hcp metallic silver in P63/mmc | DFT (PBE) | lattice parameter a 2.916 Å | unit-cell edge length c 4.845 Å | ρ 10.04 g/cc | average nearest-neighbor distance 2.916 Å [lab value: a = 2.93, c = 4.79 Å (diffraction); Ag (Fm-3m): density 10.5 g/cm³ (bulk)]
trigonal CdTe2Zn in P3m1, -0.5% isotropic strain within the (0001) plane | DFT (PBE) | strain component in the direction normal to (0001) 0.302 %
trigonal GaIn3S2Te2 in P3m1, -0.75% isotropic strain within the (0001) plane | r2SCAN meta-GGA | hole effective mass (harmonic mean over directions) 0.386 m0
CsGeI2Br in Pmmm, -0.8% biaxial strain in the (001) plane | r2SCAN+rVV10 | calculated smallest valence-to-conduction band gap at the same k-point 1.885 eV